DFT results

formula; space group; case; experiment; theory; V/N [Å³ per atom]
ordered ZnYCuAs1.5P0.5; Cm; +2% biaxial strain in the (001) plane; -; PET-OMAD-S (machine-learned potential); 18.8
Au3NbTa; Cmcm; -; -; r²SCAN; 17.4
BaPbI; R-3m; +2% uniaxial strain along [11-20]; -; MACE-MPA-0+D3(BJ) (machine-learned potential); 42.7
ordered WTiS3.5Se0.5; P3m1; +3% biaxial strain in the (0001) plane; -; r2SCAN+D3(BJ); 19.8
Ba2STe; R-3m; -; -; PET-OMAD-S (machine-learned potential); 36.5
h-MgO; P63/mmc; -; MgO (Fm-3m): volume 9.34 Å³/atom (diffraction); TPSSh; 11.1
Ag2GeSTe2; Cmc21; -; -; r²SCAN; 28.0
Al2CaZn; R-3m; -; -; AM05; 21.5
Pb4Se2SnTe3; R3m; -; -; PET-OMAD-S (machine-learned potential); 30.9
AlCuNiTi; F-43m; -; -; r²SCAN; 12.9
CoRuTa; P63/mmc; -; -; LDA; 13.1
Br4CsInRb2; P2/m; +1.2% uniaxial strain along [010]; -; PET-MAD-S 1.6 (machine-learned potential); 42.1